{"formula": "CaBi", "sg": "P63/mmc", "case": "-1.6% biaxial strain in the (0001) plane", "xc": "r2SCAN meta-GGA", "strain perpendicular to the (0001) plane [%]": 0.434}
{"formula": "TiNi3In2", "sg": "#123", "xc": "DFT-LDA", "density of states N(E) averaged over approximately E_F ± 0.2 eV [states/eV per atom]": 0.390}
{"formula": "IrRh3", "sg": "#47", "xc": "HSE06 hybrid DFT", "average volume per atom [Å³ per atom]": 13.6}
{"formula": "orthorhombic AgCNS", "case": "under biaxial strain of -2% in the (001) plane", "xc": "M05-2X", "theoretical E_gap [eV]": 6.02, "observed": "AgCNS (C2/c): band gap = 3.4 eV (powder, nanostructure, diffuse reflectance)"}
{"formula": "lead(II) metasilicate (PbSiO3)", "sg": "#221", "case": "-4.5% biaxial strain in (001), no Poisson relaxation", "xc": "r2SCAN meta-GGA", "remark": "without LO-TO splitting", "top zone-centre optical mode [1/cm]": 735}
{"formula": "Nb5In", "sg": "#123", "case": "+3.6% biaxial strain in (001), no Poisson relaxation", "xc": "r2SCAN meta-GGA", "density of states N(E) averaged over approximately E_F ± 0.2 eV [states/eV per atom]": 0.805, "strain energy [meV atom⁻¹]": 51.75, "mean in-plane stress (negative in compression) [GPa]": 11.35}
{"formula": "SrNiTeO6", "sg": "P312", "case": "+3.6% biaxial strain in the (0001) plane", "xc": "GGA-PBEsol", "remark": "doubtful", "total (electronic + ionic) dielectric constant": 11.8}
{"formula": "TlCu3O2", "sg": "#3", "xc": "r2SCAN+rVV10", "average volume per atom [Å³ per atom]": 15.7}
{"formula": "ordered AlP0.25As0.5Sb0.25", "sg": "#160", "case": "+3% strain applied along the [0001] axis", "xc": "DFT-LDA", "strain energy [meV atom⁻¹]": 8.213, "σ_uniaxial (tensile > 0) [GPa]": 3.755}
{"formula": "indium antimonate (InSbO4)", "sg": "#141", "case": "constrained to the InPO4 lattice", "xc": "DFT-LDA", "theoretical direct band gap [eV]": 2.346}
{"formula": "hexagonal gallium(II) telluride", "sg": "#194", "case": "sheared by +5.4% between the [11-20] and [1-100] axes", "xc": "r2SCAN+D3(BJ)", "lowest q = 0 optical phonon frequency ν_opt (minus sign if imaginary) [1/cm]": 14.87}
{"formula": "TiWSSe3", "sg": "#156", "xc": "r2SCAN+rVV10", "average volume per atom [Å³ per atom]": 20.7}
{"formula": "BiAsTe3", "sg": "#11", "xc": "GGA-PBEsol", "remark": "doubtful", "average high-frequency dielectric constant": 30.76, "average lattice thermal conductivity at 300 K [W/m-K]": 0.826, "average lattice thermal conductivity of the isotopically pure crystal at 300 K [W/m-K]": 0.827, "polarization-averaged long-wavelength refractive index": 5.546}
{"formula": "Cs2NaInI4", "sg": "#10", "xc": "rSCAN", "theoretical E_gap [eV]": 2.98}
{"formula": "double perovskite MgLa2GeO6", "case": "+2% strain applied along the [11-20] axis", "xc": "DFT-LDA", "strain energy [meV atom⁻¹]": 2.822, "σ_uniaxial (tensile > 0) [GPa]": 4.903}
{"formula": "ordered Mg0.75Hg0.25O", "sg": "#12", "xc": "optB88-vdW", "E_form [eV/atom]": -2.29}
{"formula": "Zr3O", "sg": "#182", "xc": "optB86b-vdW", "remark": "doubtful: it includes the strain energy of another functional's geometry", "E_form [eV/atom]": -1.52}
{"formula": "Zn6HfO8", "sg": "Fm-3m", "xc": "HSE06 hybrid DFT", "theoretical E_gap [eV]": 2.94}
{"formula": "CeIr", "sg": "P63/mmc", "xc": "LDA+U+SOC", "theoretical E_gap [eV]": 0.00}
{"formula": "Pd3Se2", "sg": "#155", "xc": "MGGAC", "density of states N(E) averaged over approximately E_F ± 0.2 eV [states/eV per atom]": 0.380}
{"formula": "LiAg3I4", "sg": "#121", "case": "+3% biaxial strain in (001), no Poisson relaxation", "xc": "GFN1-xTB (tight binding)", "strain energy [meV atom⁻¹]": 14.11, "mean in-plane stress (negative in compression) [GPa]": 2.063}
{"formula": "Ti2PtAgAl2", "sg": "#187", "xc": "r2SCAN meta-GGA", "E_form [eV/atom]": -0.57}
{"formula": "CsAgHgSe2", "sg": "#119", "xc": "HSE06 hybrid DFT", "theoretical direct band gap [eV]": 1.053}
{"formula": "Ca2PoTe", "sg": "#123", "xc": "revTPSS", "ΔH_mix relative to CaPo (Fm-3m) and CaTe (Fm-3m) [meV atom⁻¹]": 5.244}
{"formula": "SnSiGe5C", "sg": "#8", "xc": "HISS", "average volume per atom [Å³ per atom]": 20.1}
{"formula": "AlB4N5", "sg": "#119", "xc": "GGA-PBEsol", "total (electronic + ionic) dielectric constant": 8.6}
{"formula": "Ag2HgSnSeS3", "sg": "Cm", "xc": "GGA-PBEsol", "theoretical E_gap [eV]": 0.00}
{"formula": "tetragonal rutile stannic oxide", "xc": "r2SCAN meta-GGA", "isotropic shear modulus μ (Hill approximation) [GPa]": 98.44, "E_Hill [GPa]": 255.0, "maximum phonon frequency at Γ (simulation cell) [1/cm]": 764.9, "Poisson's ratio (Voigt–Reuss–Hill average)": 0.295, "longitudinal sound speed in the polycrystalline material [km s⁻¹]": 7.024, "S-wave velocity of the polycrystalline material [km s⁻¹]": 3.786, "observed": "shear modulus = 101.7 GPa, Young's modulus = 262 GPa (single crystal, Voigt-Reuss-Hill average of ultrasonic elastic constants), Poisson's ratio = 0.29 (298 K), longitudinal speed of sound = 6.91 km/s (rutile, polycrystal), transverse speed of sound = 3.4 km/s (cassiterite, mean value for mineral)"}
{"formula": "K2SnHfTe4", "sg": "P2/m", "xc": "DFT-LDA", "remark": "doubtful: it includes the strain energy of another functional's geometry", "E_form [eV/atom]": -0.79}
{"formula": "Pb2Mn2S3Te", "sg": "Pm", "xc": "DFT-LDA", "remark": "not the ground state", "theoretical E_gap [eV]": 0.24}
{"formula": "TiMo3", "sg": "P4/mmm", "xc": "HSE06 hybrid DFT", "density of states N(E) averaged over approximately E_F ± 0.2 eV [states/eV per atom]": 0.666, "average Fermi velocity [10⁵ m/s]": 6.205}
{"formula": "In2Al5As5Sb2", "sg": "#160", "xc": "GGA-PBEsol", "hole effective mass (harmonic mean over directions) [m_e]": 0.151, "isotropic shear modulus μ (Hill approximation) [GPa]": 31.62, "E_Hill [GPa]": 80.83, "c11 [GPa]": 108.4, "c12 [GPa]": 38.99}